Simulation summary

## alpha-CsCl (Pm-3m)
GGA-PBEsol results
proportion of the positive thermal expansion contribution cancelled by negative-Grüneisen phonons at 300 K in PBEsol: 0.0 %

## CrSbF8 (C2/c)
r2SCAN+U+rVV10 results
formation energy: -2.6 eV per atom

## CrMnP (P-62m)
GGA-PBE results
formation energy: -0.4 eV per atom

## BiAuBr6 (C2/c)
an optimally tuned hybrid with spin-orbit coupling results
computed E_gap: 2.8 eV

## SiPN3 (Cc)
r2SCAN meta-GGA results
V/N: 11 Å3/atom

## C15b YbCu4In
GGA-PBE results
V/N: 16 Å3/atom
experimental value: volume 15.28 Å³/atom (diffraction)

## Co2WCl7 (P2/c)
r2SCAN+U+rVV10 results
V/N: 26 Å3/atom

## FeInF6 (R-3)
r2SCAN+U results
formation energy: -2.7 eV per atom

## Cs2ZrAs2 (Ibam)
r2SCAN+rVV10 results
formation energy: -0.9 eV per atom

## UNCl (P4/nmm)
r2SCAN meta-GGA results
V/N: 18 Å3/atom
experimental value: volume 17.97 Å³/atom (diffraction)

## LiRhPb (Pnma)
r2SCAN meta-GGA results
ρ_calc: 10.12 g/cm³
crystal binding energy relative to isolated atoms: 3.56 eV per atom
total density of states (TDOS) at EF: 0.48 per eV per atom

## Mn3Fe2Ga2 (I4/mmm)
r2SCAN meta-GGA results
largest site-resolved magnetic moment: 3.46 μ_B
volume magnetization μ0M: 0.00 T
magnitude of the spin polarization at the Fermi level: 0.0 %
E(lowest non-FM order) − E(FM): -101.8 meV per magnetic atom

## LaPd2Ga3 (P6/mmm)
r2SCAN meta-GGA results
formation energy: -0.8 eV per atom

## SrCuN (I4/mmm)
HSE06 hybrid DFT results
computed E_gap: 0.6 eV

## SrHgTe2 (R-3m)
HSE06 hybrid DFT results
computed minimum direct band gap: 1.22 eV

## CsCu2F6 (I41/amd)
GGA-PBE results
V/N: 16 Å3/atom